Calculated properties

Experimentally, P4S5 (P21/m) has a volume of 23.20 Å³/atom (diffraction). r²SCAN+rVV10 gives β-tetraphosphorus pentasulfide a V/N of 23.0 Å3/atom.

r²SCAN+rVV10 predicts that the (100) surface of NaGeSbO5 [C2/c] has a surface energy γ of 1.32 J/m2.

an independent-particle absorption spectrum (r²SCAN, shifted to HSE06's gap) gives BiO(CH4N2)(CH4PO3N2)(CH5PO3N2)2(OH)2 [P1] (gap: HSE06, wavelength: 589, thickness: 500) a calculated offset of the absorption edge above E$_{g}$ of 0.05 eV, a refractive index n (λ = 589 nm) of 1.73 and an optical birefringence at 589 nm of 0.238.

r²SCAN+rVV10 gives a neutral Te monovacancy in orthorhombic Cs$_{2}$TeSe$_{2}$ [No. 36] (under tellurium-rich conditions) an energy of formation of 1.12 eV.